First-principles data

| Formula | Space group | Case | measured | Functional | Remark | Calculated energy band gap [eV] |
|---|---|---|---|---|---|---|
| cubic SrHfO₃ | - | - | band gap = 6.1 eV (cubic perovskite) | GW (G0W0 from LDA) | - | 5.7 |
| Li₂MgZrO₄ | I4̄m2 | +0.8% [001] uniaxial strain | - | PBEsol | - | 3.1 |
| Bi | I4₁/amd | - | Bi (phase not stated): band gap = 0.8 eV (monolayer, planar honeycomb bonded to SiC(0001), topologically nontrivial gap) | WC | - | 0.0 |
| NaBiS₂ | R3̄m | biaxially strained by +0.8% in the (0001) plane | NaBiS2 (alloy, Fm-3m): band gap = 1.4 eV (nanostructure, optical absorption) | PW91 | - | 1.4 |
| HfSiO4 | P-6m2 | +2% biaxial strain in the (10-10) plane | unstrained HfSiO4 (amorphous): band gap = 6.0 eV | HSEsol | - | 6.3 |
| TaSbO5 | P2/m | +1.2% biaxial strain in the (001) plane | - | PBEsol | - | 0.6 |
| Zr₃N₂O₃ | Cmcm | +1% [001] uniaxial strain | - | PBE | doubtful: the k-points may have missed a band edge, or a crossing of bands | 2.8 |
| SrFCl | P4/nmm | on the lattice of BaFCl | - | HSE06 | - | 6.7 |
| InAl₂N₃ | Cmc2₁ | - | - | PBEsol | - | 2.2 |
| RbO₄Cl | Cmcm | - | - | PBE0@PBE | - | 8.3 |
| NbVN₂ | Pmm2 | uniaxial ε_[100] = -1.5%, ε⊥ = 0 | - | PBE | - | 0.0 |
| KAlF₄ | Cmmm | - | - | PBE+D4 | - | 6.7 |
| SnGeSe₂ | Pmn2₁ | - | - | HSEsol | - | 0.8 |
| HgBr | I4/mmm | uniaxial ε_[100] = +1.6%, ε⊥ = 0 | - | LDA (VWN) | - | 1.8 |
| Ga2AlPAs2 | P3m1 | - | - | HSE06 | - | 1.9 |
| Pb₂Hg₂S₃Se | P3m1 | - | - | PBEsol | - | 0.2 |
| Pb₂MnO₄ | Fmmm | - | - | PBE | doubtful: the gap is so narrow that the bands may be crossed or inverted | 0.0 |
| AlF3 | Pm-3m | -3% biaxial strain in the (001) plane | unstrained AlF3 (R-3c): band gap = 11.0 eV (approximate value) | HSE06 | - | 10.3 |
| TlI | - | freestanding sheet, in-plane εxx = εyy = +0.5% | - | HSE06@PBE | - | 3.3 |
| SrSnO₃ | Imma | +2.4% [100] uniaxial strain | SrSnO3 (Pnma): optical gap = 3.88 eV (298 K, direct allowed transition, undoped, UV-visible absorption) | PBE | - | 1.5 |
| BaCaPd₄Sb₄ | I4/mmm | lattice fixed to that of BaCaPd₄As₄ | - | r²SCAN | - | 0.0 |
| lonsdaleite Ge | - | biaxially strained by -3% in the (0001) plane | - | HSE06 | - | 0.2 |
| OsSbSe | P2₁/c | - | - | HSE06 | - | 1.8 |
| InGaO₃ | R3̄ | -0.8% [11̄00] uniaxial strain | unstrained InGaO3 (β-Ga2O3 type, C2/m): band gap = 3.3 eV (approximate) | HSE06 | - | 3.1 |
| Ga₂Al₂SnO₈ | C2/m | biaxially strained by +2% in the (001) plane | - | r²SCAN | - | 3.2 |
| cubic BaTiO₃ | - | +0.75% shear deformation between [110] and [001] | unstrained BaTiO3 (Pm-3m): band gap = 3.41 eV (thermal gap from high-temperature equilibrium conductivity (above 600 C), conductivity minimum vs PO2) | PBE | - | 1.8 |
| CrBr₃ | R3̄ | - | optical gap = 1.68 eV (4.2 K, optical absorption) | HSE06 | - | 2.8 |
| As3N5 | Imm2 | -2.4% biaxial strain in the (100) plane | - | PBE0@PBE | - | 3.2 |
| Ti₃Cr₃S | Cm | - | - | vdW-DF-cx | - | 0.0 |
| YGa₂N₃ | P3̄m1 | lattice fixed to that of YSc₂N₃ | - | PBE | - | 0.8 |
| cubic diamond (C) | - | biaxially strained by -3% in the (001) plane | unstrained C (diamond, Fd-3m): band gap = 5.5 eV | HSE06 | - | 5.0 |
| InGaP₂ | P3m1 | biaxially strained by -0.8% in the (0001) plane | unstrained Ga0.5In0.5P (alloy, F-43m): band gap = 1.9 eV (298 K, direct, disordered, lattice-matched to GaAs, spectroscopic ellipsometry) | GW (G0W0 from PBE) | - | 1.4 |